| Crystal | Space group | Case | expt. | Theory | Remark | Result |
|---|---|---|---|---|---|---|
| lanthanum(III) oxide | P-3m1, no. 164 | neutral oxygen monovacancy (4-fold site), 30-atom supercell at -1% equibiaxial strain parallel to (0001), La-rich growth conditions | - | PET-OMat-S (machine-learned potential) | - | formation energy 0.71 eV |
| NaCu4Sb2 | R-3m | (11-20) surface, 10.7 Å film | - | r2SCAN meta-GGA | doubtful: it includes the strain energy of another functional's geometry | surface energy γ 0.70 J m⁻² |
| cobalt nickel silicide (CoNiSi4) | P4/mmm, no. 123 | gallium on the cobalt site, 1 out of 4 | - | DFT (PBE) | - | density of states N(E) averaged over approximately EF ± 0.4 eV 0.301 states/eV per atom |
| tetradymite-type Bi2Se2Te | - | two-dimensional (2D) nanosheet, 1L nanosheet | bulk Bi2Se2Te (alloy, R-3m): band gap = 0.25 eV (ARPES at 10-80 K) | r²SCAN+D4 | - | calculated energy gap 1.48 eV |
| titanium cobalt germanide (TiCo6Ge6) | P6/mmm, no. 191 | (10-11) surface plane, 3.8-Å-thick slab | - | DFT (PBE) | - | density of states N(E) averaged over approximately EF ± 0.2 eV 1.112 states/eV per atom |
| bcc Fe | Im-3m | (001) surface, 12.7 Å film | Fe (bcc, Im-3m): mean surface energy = 2.1 J/m² | EAM (force field) | - | surface energy γ 2.46 J m⁻² |
| ScV2N2Br | P-6m2, no. 187 | selenium on the bromine site, 1 out of 4 | - | DFT (PBE) | - | unit-cell parameter a 3.123 Å; c lattice constant 9.343 Å; average distance from the dopant site to its 2 nearest neighbors 2.327 Å; ΔV/V (per-atom volumes) -0.372 % |
| NbW2GeSi5 | Cm, no. 8 | neutral germanium-on-tungsten antisite (next to 2 Ge and 8 Si), supercell size: 27 atoms, reference: pure elements | - | r2SCAN meta-GGA | - | formation energy 4.79 eV |
| IrRhCu6 intermetallic | P-6m2, no. 187 | neutral rhodium-on-copper antisite (site 1 of 2), 24-atom supercell | - | DFT (PBEsol) | - | average outward breathing displacement of the defect's nearest neighbours 0.019 Å; maximum displacement of a host atom from its unrelaxed position 0.039 Å |
| Al5P3As2 | Imm2 | (100) surface, 3.9 Å film | - | DFT (PBEsol) | - | E_vac − E_CBM 3.81 eV |
| brucite-type H2CdO2 | - | two-dimensional (2D) nanosheet, thickness of 4 layers | - | r2SCAN meta-GGA | - | calculated direct band gap 2.465 eV |
| FeCo2Pd | P4mm | (110) surface, 5.6 Å film | - | DFT (PBE) | - | density of states N(E) averaged over approximately EF ± 0.2 eV 1.005 states/eV per atom; spin polarisation near the Fermi level -70.91 %; max. atomic spin moment ms 3.007 Bohr magnetons |